{"compound": "orthorhombic Al1 O4 W1", "space_group": "No. 65", "system": "+2% biaxial strain in the (001) plane, other dimensions held", "method": "r²SCAN-L", "electronic density of states near the Fermi level (within about 0.2 eV) [states/eV per atom]": 0.192, "E_strain [meV/atom]": 13.55, "mean in-plane stress σ_∥ (positive = tensile) [GPa]": 11.15}
{"compound": "tetragonal Al2 Mg1 Te4", "space_group": "No. 111", "method": "DD-r²SCANH", "computed band gap [eV]": 2.8}
{"compound": "Na4Br3I", "space_group": "Pm-3m", "method": "GGA-PBEsol", "mean high-frequency relative permittivity": 3.066, "long-wavelength index of refraction (isotropic average)": 1.751, "n_e − n_o": 0.000}
{"compound": "cubic Cu1 P1 Sr1", "space_group": "No. 216", "method": "GW (G0W0@r²SCAN)", "computed lowest direct bandgap [eV]": 0.618}
{"compound": "MgZnCdHgSe4", "space_group": "I-4", "method": "rev-vdW-DF2", "heat of formation [eV per atom]": -0.6}
{"compound": "orthorhombic Al1 Ir1 Ru1 Ta1", "space_group": "No. 47", "method": "MACE-MPA-0 (machine-learned potential)", "Hill-averaged shear modulus G_H [GPa]": 89.00, "Hill-averaged Young's modulus [GPa]": 241.4, "Poisson's ratio ν_H in the Hill approximation": 0.356, "longitudinal wave velocity of the polycrystalline aggregate [km/s]": 5.343, "isotropic aggregate V_S [km/s]": 2.525, "θ_D^el [K]": 343.7}
{"compound": "Al3PN2", "space_group": "P3m1", "method": "r2SCAN meta-GGA", "electronic density of states near the Fermi level (within about 0.2 eV) [states/eV per atom]": 0.084}
{"compound": "Ru2Al3", "space_group": "I4/mmm", "system": "+2.25% shear strain between [100] and [001]", "method": "HSE06 hybrid DFT", "remark": "without LO-TO splitting", "highest phonon wavenumber at q = 0 (without LO–TO splitting) [cm-1]": 422}
{"compound": "Mn2FeGe3", "space_group": "Cmmm", "method": "HSE12", "net spin moment [μ_B/atom]": 1.5}
{"compound": "monoclinic ordered In0.25Al0.25Ga0.5As0.25Sb0.75", "space_group": "No. 6", "method": "HSE06 hybrid DFT", "volume [Å^3/atom]": 29}
{"compound": "rhombohedral Mo1 V4", "space_group": "No. 166", "system": "at 16 GPa", "method": "AM05", "electronic density of states near the Fermi level (within about 0.2 eV) [states/eV per atom]": 1.218}
{"compound": "monoclinic Mo2 Re1 S1 Se5", "space_group": "No. 8", "system": "-1.6% biaxial strain in the (001) plane", "method": "rVV10", "volume [Å^3/atom]": 20}
{"compound": "tetragonal Ba3 Ca1 N2 O1", "space_group": "No. 123", "method": "SevenNet-0 (machine-learned potential)", "remark": "doubtful: the cell is unstable against strain in DFT", "second-order elastic constant C44 [GPa]": 19.22, "Poisson's ratio ν_H in the Hill approximation": 0.333, "longitudinal wave velocity of the polycrystalline aggregate [km/s]": 4.196, "isotropic aggregate V_S [km/s]": 2.099, "θ_D^el [K]": 238.8}
{"compound": "orthorhombic Au1 Cd1 Cs1 Te2", "space_group": "No. 67", "method": "r²SCANh", "computed lowest direct bandgap [eV]": 2.804}
{"compound": "monoclinic Br3 Cs5 F1 H1", "space_group": "No. 8", "method": "HSE06 hybrid DFT", "heat of formation [eV per atom]": -1.7}
{"compound": "tetragonal Al1 As1 Ga2 P2", "space_group": "No. 119", "system": "-1.5% biaxial strain in the (001) plane", "method": "r2SCAN meta-GGA", "unit cell dimension a [Å]": 3.853, "unit-cell edge length c [Å]": 16.78, "density [g/cm^3]": 4.043, "average nearest-neighbour interatomic distance [Å]": 2.372, "shortest Ga–neighbor distance in the first coordination shell [Å]": 2.363, "longest Ga–neighbour distance in the first coordination sphere [Å]": 2.418}
{"compound": "hexagonal zinc telluride", "space_group": "No. 181", "method": "Stillinger-Weber (force field)", "remark": "doubtful: it relaxed to a cell whose proportions differ from the given one's by over 8%", "volume [Å^3/atom]": 27, "measured": "ZnTe (F-43m): volume = 28.08 Å³/atom (diffraction)"}
{"compound": "orthorhombic F1 Nd1 Se1", "space_group": "No. 67", "system": "on the lattice of NdTeF", "method": "N12", "net spin moment [μ_B/atom]": 0.0}
{"compound": "monoclinic Ag3 F7 Si1", "space_group": "No. 8", "system": "+4.5% biaxial strain in the (100) plane", "method": "DD-r²SCANH+SOC", "computed band gap [eV]": 5.1}
{"compound": "WC-type molybdenum monocarbide", "method": "PET-OMAD-S (machine-learned potential)", "volume [Å^3/atom]": 10}
{"compound": "tetragonal Ag1 Cu1", "space_group": "No. 129", "method": "r²SCAN+SOC", "remark": "doubtful: it includes the strain energy of another functional's geometry", "heat of formation [eV per atom]": 0.1}
{"compound": "monoclinic ordered HgS0.75Te0.125Se0.125", "space_group": "No. 6", "method": "GGA-PBEsol", "volume [Å^3/atom]": 27}
{"compound": "trigonal Ge1 Si9 Sn2", "space_group": "No. 156", "method": "HISS", "remark": "doubtful", "computed band gap [eV]": 0.2}
{"compound": "rhombohedral Ba3 Ge1 O1 S4", "space_group": "No. 160", "method": "GGA-PBEsol", "Hill-averaged shear modulus G_H [GPa]": 15.29, "Hill-averaged Young's modulus [GPa]": 41.00, "highest zone-center phonon frequency of the computed cell [cm-1]": 648.2, "ΔE_mix vs. P-43m Ba3GeO5 and P-43m Ba3GeS5 [meV/atom]": -9.059, "Poisson's ratio ν_H in the Hill approximation": 0.341, "longitudinal wave velocity of the polycrystalline aggregate [km/s]": 3.888}
{"compound": "cubic Ag1 F6 Te1", "space_group": "No. 225", "method": "vdW-DF-cx", "remark": "without LO-TO splitting", "highest phonon wavenumber at q = 0 (without LO–TO splitting) [cm-1]": 452}
{"compound": "orthorhombic Rh2 Ti1", "space_group": "No. 65", "method": "HSE06 hybrid DFT", "computed band gap [eV]": 0.0}
{"compound": "monoclinic Ag3 Ga1 In2 O6", "space_group": "No. 12", "method": "GGA-PBEsol", "bulk modulus B [GPa]": 133}
{"compound": "MgHfZnGa", "space_group": "Pmmm", "system": "+1.5% biaxial strain in the (010) plane", "method": "AM05", "electronic density of states near the Fermi level (within about 0.2 eV) [states/eV per atom]": 0.339, "average electron speed at the Fermi level [10⁵ m/s]": 6.264, "E_strain [meV/atom]": 4.134, "mean in-plane stress σ_∥ (positive = tensile) [GPa]": 2.564}
{"compound": "tetragonal strontium orthogermanate", "space_group": "No. 139", "system": "+2% biaxial strain in the (001) plane", "method": "GGA-PBEsol", "volume [Å^3/atom]": 13}
{"compound": "monoclinic ordered EuS0.25Te0.75", "space_group": "No. 12", "method": "HSE06 hybrid DFT", "volume [Å^3/atom]": 34}
{"compound": "Hf2ZrGa3Al6", "space_group": "Fmmm", "method": "MS-PBEl", "volume [Å^3/atom]": 17}
{"compound": "3R-molybdenum disulphide", "space_group": "No. 160", "system": "-1% uniaxial strain along [1-100]", "method": "HSE06+D3", "lowest zone-center optical phonon frequency (negative if imaginary) [cm-1]": 301.4}